DFT results

r2SCAN run on Ni3Ir2CoGeSi5 (No. 25) finished: density of states within about 0.4 eV of the Fermi level = 0.286 states/eV per atom, spin polarisation near the Fermi level = -11.89 %, largest spin moment on one atom = 0.673 μB
r2SCAN run on GaMo4Te4Se4 (No. 216) finished: density of states within about 0.4 eV of the Fermi level = 0.513 states/eV per atom, spin polarisation near the Fermi level = -24.02 %, largest spin moment on one atom = 0.215 μB
PBEsol run on PdNi3 (No. 139), ferromagnetic order finished: density of states within about 0.4 eV of the Fermi level = 1.475 states/eV per atom, spin polarisation near the Fermi level = -65.78 %, largest spin moment on one atom = 0.745 μB
r2SCAN run on In2Ru8TiSc5 (No. 10) finished: density of states within about 0.4 eV of the Fermi level = 0.760 states/eV per atom, shear modulus (Hill average) = 73.50 GPa, Young's modulus (Hill average) = 192.3 GPa, Poisson's ratio (Hill average) = 0.308, longitudinal speed of sound in a polycrystal = 5.595 km/s, transverse speed of sound in a polycrystal = 2.945 km/s
LDA run on Li2Au (No. 141) finished: density of states within about 0.4 eV of the Fermi level = 0.328 states/eV per atom
SG4 run on Al3Se2S (No. 12), C2/m-type ordering finished: density of states within about 0.4 eV of the Fermi level = 0.412 states/eV per atom
HSE06 run on Ir6Hf3LuY2 (No. 71) finished: density of states within about 0.4 eV of the Fermi level = 0.395 states/eV per atom
PBEsol run on Ti2ZrSi3 (No. 139) finished: density of states within about 0.4 eV of the Fermi level = 0.694 states/eV per atom
HSE06 run on silver aluminum diselenide (No. 8) finished: density of states within about 0.4 eV of the Fermi level = 0.084 states/eV per atom
PBEsol run on Sn4P5N3 (No. 146) finished: density of states within about 0.4 eV of the Fermi level = 0.247 states/eV per atom
r2SCAN+rVV10 run on GePbC2 (No. 156) finished: density of states within about 0.4 eV of the Fermi level = 0.113 states/eV per atom
LDA run on Hf4TiSe8Te2 (P3m1) finished: density of states within about 0.4 eV of the Fermi level = 0.296 states/eV per atom
PBEsol+D3(BJ)-ATM run on Chevrel-phase Mo6US8, (10-10) in-plane biaxial strain of +2% finished: density of states within about 0.4 eV of the Fermi level = 0.550 states/eV per atom, spin polarisation near the Fermi level = 71.92 %
HSE06 run on ordered Hf0.75Ti0.25RhSi (No. 6) finished: density of states within about 0.4 eV of the Fermi level = 0.502 states/eV per atom
PBEsol run on Au5AgCo (No. 160), ferromagnetic order finished: density of states within about 0.4 eV of the Fermi level = 0.583 states/eV per atom, spin polarisation near the Fermi level = -51.31 %, largest spin moment on one atom = 1.834 μB
HSE06 run on PbSnFe (No. 46), ferromagnetic order finished: density of states within about 0.4 eV of the Fermi level = 0.376 states/eV per atom, spin polarisation near the Fermi level = -11.67 %, largest spin moment on one atom = 3.088 μB
PBEsol run on Al2CuNiRu2 (No. 99), +1% uniaxial deformation along [100], cell otherwise fixed finished: density of states within about 0.4 eV of the Fermi level = 0.861 states/eV per atom, energy relative to the unstrained cell = 0.994 meV/atom, uniaxial stress, positive in tension = 2.611 GPa
r2SCAN-L run on VNiO4 (No. 13), pressurized to 6 GPa finished: density of states within about 0.4 eV of the Fermi level = 0.315 states/eV per atom, spin polarisation near the Fermi level = 75.87 %, largest spin moment on one atom = 0.766 μB
r2SCAN run on MnRh2TeO8 (P2/m) finished: density of states within about 0.4 eV of the Fermi level = 0.323 states/eV per atom, spin polarisation near the Fermi level = 40.21 %, largest spin moment on one atom = 3.171 μB
r2SCAN+D3(BJ) run on W3VS4Te4 (No. 6) finished: density of states within about 0.4 eV of the Fermi level = 0.304 states/eV per atom
PBEsol run on ordered Hf0.5Zr0.5Sb0.5As0.5 (No. 164) finished: density of states within about 0.4 eV of the Fermi level = 0.282 states/eV per atom, highest zone-centre vibration of the computed cell = 267.9 cm⁻¹, energy relative to the P-6m2 order = 1.261 meV/atom
PBEsol run on ferberite (ferrous tungstate) (No. 13), (001) in-plane biaxial strain of +0.75% finished: density of states within about 0.4 eV of the Fermi level = 0.479 states/eV per atom, spin polarisation near the Fermi level = -99.77 %, largest spin moment on one atom = 3.546 μB, energy relative to the unstrained cell = 0.780 meV/atom, mean in-plane stress, positive in tension = 1.960 GPa [measured: FeWO4 (P2/c): ordered moment = 4.75 μB (for Fe, at 30 K, by neutron diffraction, on a powder)]
LDA run on CrW4NbN6 (No. 187), ferromagnetic order finished: density of states within about 0.4 eV of the Fermi level = 0.566 states/eV per atom, spin polarisation near the Fermi level = 17.89 %, largest spin moment on one atom = 1.530 μB
r2SCAN run on Al8AsPS4 (Amm2) finished: density of states within about 0.4 eV of the Fermi level = 0.206 states/eV per atom